| compound | space group | method | remark | formation energy [eV per atom] | measured |
|---|---|---|---|---|---|
| V₂Se₅ (vanadium selenide) | I4/mmm | PBEsol | - | -0.16 | - |
| AlBN₂ | P6̄m2 | r2SCAN+rVV10 | doubtful: it includes the strain energy of another functional's geometry | -0.60 | - |
| ordered Mg₀.₈Zn₀.₂O | R3̄m | PBE | - | -2.40 | - |
| Pb₂ZnH₆ (lead zinc hydride) | I4/mmm | PET-MAD-S 1.6 (machine-learned potential) | - | 0.37 | - |
| SnO | Pmn21 | r2SCAN | doubtful: it includes the strain energy of another functional's geometry | -1.33 | SnO (P4/nmm): formation enthalpy -280.7 kJ/mol (298 K) |
| ordered PbTi₀.₅Zr₀.₅O₃ | I4mm | PBEsol | - | -2.49 | - |
| MnPtS₄ (manganese platinum sulfide) | P2/m | LDA | - | -0.63 | - |
| YSc₂N₃ (yttrium scandium nitride) | C2/m | PET-OMat-S (machine-learned potential) | - | -1.86 | - |
| WMoS2Te2 | P-6m2 | LDA | - | -0.49 | - |
| δ-GaSe | P63mc | PET-MAD-S 1.6 (machine-learned potential) | doubtful: it includes the strain energy of another functional's geometry | -0.69 | GaSe (P-6m2): formation enthalpy -159 kJ/mol (298 K) |
| Na₂ZnSe₂ (sodium zinc selenide) | Ibam | PET-OMat-S+D3(BJ) (machine-learned potential) | - | -0.94 | - |
| BaCoGaF₇ (barium cobalt gallium fluoride) | C2 | PBE+U | - | -3.17 | - |